{"compound": "Ti2ZrSe5Te", "space_group": "P3m1", "system": "+3% biaxial strain in the (0001) plane", "method": "HSE", "remark": "doubtful: the average over energy may be far from the value at the Fermi level itself, and can even change the other way", "DOS near E_F (about ±0.2 eV) [states/eV per atom]": 0.143}
{"compound": "Cu1 Ir3 Ni2", "space_group": "P4mm, tetragonal", "method": "PET-OMat-S (machine-learned potential)", "polycrystalline shear modulus in the Voigt-Reuss-Hill approximation [GPa]": 109.6, "Hill Young's modulus E_H [GPa]": 284.0, "C11 [GPa]": 410.6, "C12 [GPa]": 153.7, "C13 [GPa]": 185.6, "C33 [GPa]": 255.2}
{"compound": "Ag1 Co1 Cu1 Sn1", "space_group": "Pmmm, orthorhombic", "system": "+3% shear deformation between [010] and [100]", "method": "HSE", "remark": "without LO-TO splitting", "ω_max(Γ) [cm^-1]": 219}
{"compound": "Cu1 Ga1 Ni2", "space_group": "P4/mmm, tetragonal", "system": "lattice fixed to that of Ni₂CuSn", "method": "GGA-PBEsol", "DOS near E_F (about ±0.2 eV) [states/eV per atom]": 0.402, "polycrystalline shear modulus in the Voigt-Reuss-Hill approximation [GPa]": 50.53, "Hill Young's modulus E_H [GPa]": 128.5, "C11 [GPa]": 143.0, "C12 [GPa]": 68.16, "C13 [GPa]": 73.11}
{"compound": "In2 Mg5 Pd1", "space_group": "I4/mmm, tetragonal", "method": "HSE03", "remark": "doubtful", "DOS near E_F (about ±0.2 eV) [states/eV per atom]": 0.395}
{"compound": "Cs1 K1 Se1", "space_group": "P4/nmm, tetragonal", "system": "lattice fixed to that of CsTlSe", "method": "M08-HX", "strong-absorption edge at α = 10 × 10⁴ cm⁻¹ [eV]": 5.106, "optical reflectivity at a wavelength of 589 nm [%]": 8.640, "refractive index at 589 nm": 1.833, "absorption index k at 589 nm": 0.000, "refractive index at 193 nm": 2.626, "absorption index k at 193 nm": 1.313}
{"compound": "AgScS2", "space_group": "P3m1", "method": "r²SCAN", "atomic volume [Å3/atom]": 20.9}
{"compound": "MgZn3O4", "space_group": "Pm", "system": "+0.75% uniaxial strain along [001]", "method": "GGA-PBEsol", "theoretical E_gap [eV]": 1.21, "measured": "MgZn3O4 (alloy, P63mc): band gap = 3.83 eV (film, optical absorption)"}
{"compound": "C1 Cr1 N2 Ti2", "space_group": "Fmm2, orthorhombic", "system": "pressure: 8 GPa", "method": "N12-SX", "theoretical E_gap [eV]": 0.00}
{"compound": "Mg1 Pb4 S5", "space_group": "R3̄m, rhombohedral", "method": "r²SCAN", "atomic volume [Å3/atom]": 24.8}
{"compound": "Os1 Se1 Te1", "space_group": "P2/m, monoclinic", "method": "PET-OMat-S (machine-learned potential)", "remark": "without LO-TO splitting", "ω_max(Γ) [cm^-1]": 256}
{"compound": "Bi1 Rh4 Zn3", "space_group": "I4/mmm, tetragonal", "method": "PET-MAD-S 1.6 (machine-learned potential)", "lowest q = 0 optical phonon frequency ν_opt (minus sign if imaginary) [cm^-1]": 96.04}
{"compound": "Hf2 Nb1 Se2 Te4", "space_group": "P3m1, trigonal", "system": "biaxially strained by +3% in the (0001) plane", "method": "r²SCAN+D3(BJ)", "atomic volume [Å3/atom]": 28.6}
{"compound": "Sn3GeSi2", "space_group": "C2221", "method": "SCAN", "atomic volume [Å3/atom]": 27.7}
{"compound": "Pd7 Ta1", "space_group": "C2/m, monoclinic", "method": "EAM (force field)", "atomic volume [Å3/atom]": 15.2}
{"compound": "Ca3 Cd1 Ni8", "space_group": "R3m, rhombohedral", "system": "pressure: 5 GPa", "method": "SOGGA", "DOS near E_F (about ±0.4 eV) [states/eV per atom]": 0.865}
{"compound": "La2Au3Al4Ge", "space_group": "P-4m2", "method": "LDA", "DOS near E_F (about ±0.2 eV) [states/eV per atom]": 0.396}
{"compound": "Ir3Ge", "space_group": "Pm-3m", "system": "on the lattice of Ni3Ge", "method": "r²SCAN", "bulk elastic modulus [GPa]": 928}
{"compound": "double perovskite Cs₂NaYBr₆", "system": "biaxially strained by +1.6% in the (001) plane, cell otherwise fixed", "method": "BLYP", "remark": "doubtful", "direction-averaged hole mass m_h (harmonic mean) [m₀]": 1.642}
{"compound": "La2 P1", "space_group": "I4/mmm, tetragonal", "method": "GGA-PBEsol", "DOS near E_F (about ±0.2 eV) [states/eV per atom]": 1.255, "polycrystalline shear modulus in the Voigt-Reuss-Hill approximation [GPa]": 35.61, "Hill Young's modulus E_H [GPa]": 90.49, "C11 [GPa]": 107.2, "C12 [GPa]": 39.78, "C13 [GPa]": 42.15}
{"compound": "T-phase BiFeO₃", "method": "PBEsol+SOC", "highest spin magnetic moment among all atomic sites [Bohr magnetons]": 3.672, "maximum absolute site-resolved orbital moment m_orb [Bohr magnetons]": 0.023, "measured": "BiFeO3 (R3c): ordered moment = 3.8 μB (for Fe, approximate)"}
{"compound": "Cs2 Hg2 Se3", "space_group": "C2/m, monoclinic", "method": "GW (G0W0@r²SCAN)", "theoretical smallest valence-to-conduction band gap at the same k-point [eV]": 1.278}
{"compound": "hexagonal close-packed Mg", "system": "biaxially strained by +3% in the (0001) plane, cell otherwise fixed", "method": "r²SCAN", "theoretical E_gap [eV]": 0.00, "measured": "unstrained Mg (hex, P63/mmc): band gap = 0 eV (a metal, no gap)"}
{"compound": "MgHf2Ni9", "space_group": "P4/mmm", "system": "+0.8% biaxial strain in the (001) plane", "method": "GGA-PBEsol", "atomic volume [Å3/atom]": 12.2}
{"compound": "Br7 Cs1 Y2", "space_group": "Cmmm, orthorhombic", "method": "SevenNet-l3i5 (machine-learned potential)", "lowest q = 0 optical phonon frequency ν_opt (minus sign if imaginary) [cm^-1]": 24.57}
{"compound": "N-Nb2O5", "space_group": "C2/m", "system": "+1.5% biaxial strain in the (100) plane", "method": "HSE", "atomic volume [Å3/atom]": 14.2, "measured": "unstrained Nb2O5 (C2/c): volume = 11.91 Å³/atom (diffraction)"}
{"compound": "Au1 Sc1 Se2", "space_group": "P3m1, trigonal", "system": "lattice fixed to that of AgScSe₂", "method": "HSE", "remark": "doubtful", "conduction-band effective mass [m₀]": 0.21}
{"compound": "In1 Sr2 Te4 Y1", "space_group": "P2/m, monoclinic", "method": "r²SCAN", "Y-site bond length averaged over the 6 nearest neighbours [Å]": 3.153}
{"compound": "Al2 N2 Nb1 V3", "space_group": "P3m1, trigonal", "system": "biaxially strained by +3% in the (112̄0) plane", "method": "r²SCAN", "cell parameter a [Å]": 2.937, "unit-cell edge length c [Å]": 13.89, "calculated density [g/cm³]": 5.378, "average distance from each atom to its closest neighbor [Å]": 2.229, "shortest V–neighbor distance in the first coordination shell [Å]": 2.004, "maximum first-shell bond length around vanadium [Å]": 2.048}
{"compound": "Fe1 In3 Rh2", "space_group": "P4/mmm, tetragonal", "method": "r²SCAN", "remark": "not the ground state", "E_f [eV atom⁻¹]": -0.24}
{"compound": "C1 Si8 Sn5", "space_group": "R3m, rhombohedral", "method": "LDA", "DOS near E_F (about ±0.4 eV) [states/eV per atom]": 0.145}
{"compound": "1T-NbS₂", "space_group": "P3̄m1, trigonal", "system": "pressure: 2 GPa", "method": "LDA", "atomic volume [Å3/atom]": 17.3}